First-principles data

Formula	Symmetry	lab value	Functional	Remark	Formation energy [eV/atom]
orthorhombic Lu2RhCoC2	Pmmm	-	GGA-PBE	-	-0.40
orthorhombic GeTiO4	Cmmm	-	BLYP	-	-2.46
monoclinic ZrHfO4	P21	-	GGA-PBE	-	-3.51
KLaV2O7	P4/mmm	-	PBE+U	-	-2.76
rhombohedral Co3PO7	R3m	-	PBE+U	-	-1.72
Co2P	Pnma	formation enthalpy -45 kcal/mol (298 K)	vdW-DF-C09	doubtful: it includes the strain energy of another functional's geometry	-0.58
hexagonal ReC2	P63/mmc	-	PET-OMAD-S (machine-learned potential)	-	1.26
tetragonal cadmium difluoride	P42/mnm	CdF2 (Fm-3m): formation enthalpy -700 kJ/mol (298 K, thermochemical tables)	PET-MAD-S 1.6 (machine-learned potential)	-	-2.47